Relaxed structures from a DFT study of interstitial As in CeO2 (Fm-3m)

They can include metastable forms and reference structures, such as a clean host or a free molecule. Learned potentials proposed many of the starting structures, and made any amorphous part.

A periodic cell (AsCe20O40, charge +1), relaxed in r2SCAN with forces of up to 0.31 eV/Å left:
61
Lattice="-2.7188 5.4377 8.1565 8.1565 5.4377 2.7188 -8.1565 5.4377 -2.7188" pbc="T T T"
O -4.139 4.112 -1.364
O -4.134 6.817 -1.362
O -6.903 6.893 -1.439
Ce -2.907 2.787 -0.073
Ce -5.478 5.457 0.016
Ce -0.01 5.463 0.02
Ce -2.752 8.127 0.016
As -0.004 2.389 0.395
O -4.142 4.095 1.311
O -4.098 6.799 1.344
O -1.386 9.519 1.344
O -1.447 4.141 1.418
O 1.437 4.144 1.432
O -6.792 6.829 1.377
O -1.366 6.826 1.35
O 1.333 6.82 1.352
O -4.076 9.514 1.367
O 1.346 9.524 1.353
Ce -2.724 5.453 2.714
Ce 2.724 5.455 2.72
Ce -0.003 8.159 2.737
Ce -2.729 10.847 2.724
Ce -5.405 8.167 2.757
Ce -0.005 2.86 3.041
O 6.895 6.887 3.986
O -4.062 6.808 4.057
O -1.343 6.827 4.069
O 1.388 6.841 4.079
O 4.137 6.815 4.061
O -9.498 9.411 4.053
O -6.775 9.528 4.121
O -4.057 9.513 4.076
O -1.373 9.533 4.07
O 1.339 9.551 4.069
O -4.065 12.204 4.054
O -1.376 12.242 4.077
O -1.38 4.14 4.171
O 1.389 4.148 4.186
Ce -2.702 8.137 5.43
Ce 2.747 8.168 5.408
Ce -5.432 10.861 5.435
Ce -0.012 10.868 5.44
Ce -2.763 13.531 5.416
Ce 0.025 5.506 5.49
O -4.141 6.714 6.727
O -1.276 6.732 6.76
O 1.429 6.849 6.807
O -4.143 9.499 6.78
O -1.295 9.511 6.788
O 1.407 9.542 6.766
O 4.091 9.492 6.758
O -4.109 12.189 6.797
O -1.384 12.192 6.792
O 1.356 12.246 6.79
Ce -2.731 16.016 8.028
Ce 0.189 8.232 8.105
Ce 2.75 10.894 8.13
Ce -0.006 13.568 8.128
O 4.064 9.403 9.462
O 1.403 9.535 9.498
O 1.319 12.269 9.497

A periodic cell (AsCe20O40, charge +1), relaxed in HSE06:
61
Lattice="-2.7188 5.4377 8.1565 8.1565 5.4377 2.7188 -8.1565 5.4377 -2.7188" pbc="T T T"
O -6.825 6.764 -1.41
O -4.083 6.801 -1.351
Ce -2.746 2.709 -0.031
Ce -5.444 5.422 0.008
Ce -2.69 8.146 -0.023
O -4.078 4.032 1.329
O -1.348 4.017 1.296
O -6.748 6.702 1.277
O -3.957 6.712 1.326
O -1.305 6.77 1.322
O -4.042 9.501 1.33
O 1.358 4.05 1.406
O 4.062 4.088 1.361
O 1.366 6.761 1.395
O 4.017 6.787 1.433
O -1.35 9.499 1.352
O 1.359 9.472 1.403
Ce -0.048 2.622 2.508
Ce -2.669 5.373 2.699
Ce -5.133 8.008 2.723
Ce -0.027 8.186 2.72
As -7.776 8.551 2.711
Ce -2.711 10.879 2.732
Ce 2.752 5.429 2.755
O -1.429 4.12 3.992
O 6.781 6.765 4.025
O -1.386 6.93 4.032
O -6.894 9.421 3.991
O -1.379 12.244 4.014
O -3.986 6.711 4.113
O 1.387 6.813 4.059
O 4.084 6.763 4.101
O -4.061 9.527 4.111
O 1.348 9.493 4.105
O -9.617 9.576 4.135
O -1.356 9.57 4.099
O -4.084 12.218 4.092
O 1.277 3.983 4.158
Ce -0.12 5.76 5.442
Ce 2.728 8.157 5.431
Ce 0.012 10.84 5.439
Ce -2.758 13.601 5.413
Ce -2.753 8.225 5.474
Ce -5.432 10.917 5.459
O -6.815 9.501 6.746
O -4.138 6.809 6.788
O 1.366 6.819 6.848
O -1.436 6.932 6.814
O -4.104 9.548 6.788
O 1.336 9.486 6.793
O 4.049 9.469 6.783
O -1.365 9.575 6.819
O -4.103 12.237 6.763
O -1.397 12.258 6.844
O 1.38 12.143 6.882
Ce -2.718 10.889 8.14
Ce 2.703 10.859 8.141
Ce 0.016 8.196 8.191
Ce -0.08 13.518 8.344
O 4.04 9.499 9.489
Ce 5.409 10.844 10.827

A periodic cell (AsCe20O40, charge -1), relaxed in HSE06 with forces of up to 0.13 eV/Å left:
61
Lattice="-2.7188 5.4377 8.1565 8.1565 5.4377 2.7188 -8.1565 5.4377 -2.7188" pbc="T T T"
O -6.828 6.907 -1.455
O -4.108 6.843 -1.366
Ce -2.881 2.778 -0.064
Ce -5.476 5.447 0.021
Ce -0.002 5.453 0.041
Ce -2.74 8.124 0.013
As -0.003 2.339 0.383
O -4.228 4.127 1.349
O -4.085 6.803 1.321
O -1.369 6.863 1.339
O -4.082 9.497 1.347
O 1.502 4.216 1.416
O -1.463 4.267 1.441
O -6.772 6.8 1.39
O 1.299 6.839 1.365
O -1.419 9.509 1.387
O 1.362 9.499 1.407
Ce -2.733 5.465 2.712
Ce 2.718 5.46 2.718
Ce -5.422 8.169 2.734
Ce -0.015 8.163 2.731
Ce -2.752 10.833 2.737
Ce -0.018 2.867 2.998
O -4.077 6.822 4.005
O -1.365 6.839 4.036
O 6.893 6.86 4.026
O -4.064 9.51 4.04
O 4.07 6.759 4.138
O 1.363 6.853 4.082
O -9.457 9.369 4.07
O -6.755 9.527 4.117
O -1.393 9.53 4.096
O 1.296 9.547 4.088
O -4.059 12.209 4.091
O -1.395 12.218 4.122
O -1.411 4.159 4.199
O 1.397 4.165 4.194
Ce -2.698 8.132 5.429
Ce 2.745 8.167 5.413
Ce -5.422 10.858 5.443
Ce -0.02 10.87 5.445
Ce -2.754 13.529 5.429
Ce 0.025 5.489 5.48
O -4.143 6.677 6.602
O -1.211 6.741 6.689
O -4.052 9.534 6.711
O 1.448 6.85 6.815
O -1.281 9.489 6.804
O 1.404 9.539 6.77
O 4.08 9.491 6.762
O -6.872 9.608 6.76
O -4.099 12.172 6.815
O -1.386 12.163 6.818
O 1.349 12.252 6.785
Ce -2.722 16.029 8.04
Ce 0.21 8.242 8.117
Ce 2.746 10.891 8.118
Ce -0.005 13.564 8.146
O 4.072 9.367 9.452
O 1.431 9.523 9.484
O 1.255 12.226 9.473
